Calculations on Li8Se3SO16 in P2 with hybrid DFT (HSE06) yield a calculated smallest direct gap of 5.913 eV and a median energy of the optical transitions of 12.91 eV. Calculations on triclinic C$_{10}$H$_{9}$IN$_{2}$O in P-1 with HSE06+D3 yield a calculated band gap of 3.99 eV. With GFN1-xTB (tight binding), we obtain for In4NP2As in P-4m2 (Pmm2 order with 57% unlike pairs) (remark: doubtful: a label or description may not fit the structure that was computed) an energy relative to the Pmm2 order with 29% unlike pairs of 12.71 meV/atom. With rev-vdW-DF2, we obtain for As4Se2S3 in C2/c (-1.2% uniaxial strain along [100]) a hole mass (harmonic mean over directions) of 0.338 m_e, a median energy of the optical transitions of 3.048 eV, an energy relative to the unstrained cell of 0.752 meV/atom and a uniaxial stress, positive in tension of -0.764 GPa. Calculations on ZrPtS3Se in Cm with HSE06+D3(BJ) yield a calculated band gap of 1.13 eV. With PET-MAD-S 1.6 (machine-learned potential), we obtain for Ba4Mg3Zn in P4/mmm a lowest optical phonon at the zone centre (negative if imaginary) of 37.16 cm⁻¹. Calculations on trigonal Mo$_{2}$CrRuN$_{4}$ in P3m1 (P3m1-ordered, unlike-pair fraction 9%) with DFT (r2SCAN) yield a density of states within about 0.4 eV of the Fermi level of 0.624 states/eV per atom and an energy relative to the P-3m1 order with 18% unlike pairs of 76.42 meV/atom. Calculations on tetragonal PbZnSbF in P4/nmm with DFT-PBEsol yield a volume of 21.2 Å³/atom. With MS-B86bl, we obtain for Cs2ThI6 in Fm-3m a formation energy of -1.50 eV/atom. Calculations on rhombohedral Mg$_{6}$S$_{5}$Te in R3 with DFT (r2SCAN) yield a volume of 24.1 Å³/atom. With DFT (r2SCAN), we obtain for tetragonal NbNi$_{2}$Al in P4/mmm an elastic constant C33 of 278.3 GPa, an elastic constant C44 of 130.3 GPa, a Poisson's ratio (Hill average) of 0.302, a longitudinal speed of sound in a polycrystal of 6.352 km/s, a transverse speed of sound in a polycrystal of 3.383 km/s and an elastic Debye temperature of 480.5 K. As measured, NbNi2Al (Heusler, Fm-3m) has a Debye temperature of 300 K. With QSGW, we obtain for rhombohedral BaAl$_{2}$ZrO$_{6}$ in R32 a calculated band gap of 5.85 eV. With hybrid DFT (HSE06), we obtain for rhombohedral Co$_{3}$Pt$_{2}$Al$_{3}$ in R-3m a formation energy of -0.58 eV/atom. With DFT (r2SCAN), we obtain for rhombohedral Ba$_{3}$W$_{2}$O$_{9}$ in R-3m a volume of 14.2 Å³/atom. When Ba3W2O9 (R-3c) is measured, the volume is 14.80 Å³/atom (diffraction). Calculations on WSi4C5 in R3m with MACE-MPA-0 (machine-learned potential) yield a formation energy of -0.10 eV/atom. With DFT-PBEsol, we obtain for tetragonal ZrPt$_{2}$Si$_{2}$ in I4/mmm (remark: without LO-TO splitting) a highest zone-center phonon of 551 cm-1. With OFR2, we obtain for hexagonal Ta$_{3}$GaC$_{2}$ in P6$_{3}$/mmc (remark: doubtful: it includes the strain energy of another functional's geometry) a formation energy of -0.64 eV/atom. Calculations on Y6As2Sb3Bi in C2/m (-1% biaxial strain in the (001) plane) with PET-OMAD-S (machine-learned potential) yield an energy relative to the unstrained cell of 1.895 meV/atom and a mean in-plane stress, positive in tension of -1.153 GPa. Calculations on cubic Au$_{2}$PdAg in Fm-3m with PET-OMat-S (machine-learned potential) yield a formation energy of -0.09 eV/atom. Calculations on triclinic C$_{6}$H$_{16}$Al$_{2}$Cl$_{4}$N$_{2}$ in P-1 (P = 0.5 GPa) with DSH yield a calculated band gap of 9.26 eV. With DFT-PBEsol, we obtain for orthorhombic CuGa$_{2}$Te$_{4}$ in Aem2 a density of states within about 0.4 eV of the Fermi level of 0.423 states/eV per atom and an energy relative to the I-42m order of 2.937 meV/atom. With hybrid DFT (HSE06), we obtain for cubic Zn$_{4}$N in Pm-3m (remark: doubtful: it includes the strain energy of another functional's geometry) a formation energy of 0.41 eV/atom. With optB88-vdW, we obtain for tetragonal Sb$_{2}$InSn in P4/mmm (biaxially strained by -3% in the (001) plane) (remark: doubtful) an energy relative to the unstrained cell of 22.58 meV/atom. Calculations on monoclinic C$_{18}$H$_{10}$Cl$_{2}$O$_{2}$Te$_{2}$ in P2$_{1}$/c with rVV10 (remark: without LO-TO splitting) yield a highest zone-center phonon of 3117 cm-1. With MS2, we obtain for cubic lead metasilicate in Pm-3m an electron effective mass of 0.30 m_e. Calculations on trigonal SrBa$_{2}$Te$_{3}$ in P-3m1 (in the SrPb$_{2}$Te$_{3}$ lattice) with mTASK yield a calculated band gap of 2.77 eV. Calculations on monoclinic ZrTiSn$_{2}$S$_{8}$ in C2/m with DFT-PBEsol (remark: doubtful: the gap is so narrow that the bands may be crossed or inverted) yield a calculated band gap of 0.08 eV. Calculations on trigonal Cd$_{5}$HgS$_{5}$Te in P3m1 with vdW-DF2 (remark: doubtful: it includes the strain energy of another functional's geometry) yield a formation energy of -0.62 eV/atom. Calculations on tetragonal Yb$_{4}$P$_{2}$O in I4/mmm with hybrid DFT (HSE06) (remark: 4f levels left out) yield a calculated band gap of 1.69 eV. With DFT-PBEsol, we obtain for hexagonal titanium in P6/mmm (uniaxially strained by +0.5% along [0001]) a volume of 16.5 Å³/atom. In experiments on unstrained Ti (P63/mmc), the volume is 17.66 Å³/atom (diffraction). Calculations on hexagonal aluminum monoselenide in P6$_{3}$mc with PET-OMat-S+D3(BJ) (machine-learned potential) yield a volume of 24.6 Å³/atom. With PET-OMat-S (machine-learned potential), we obtain for tetragonal LaCeNi$_{2}$Bi$_{2}$ in P-4m2 a lowest optical phonon at the zone centre (negative if imaginary) of 56.76 cm⁻¹.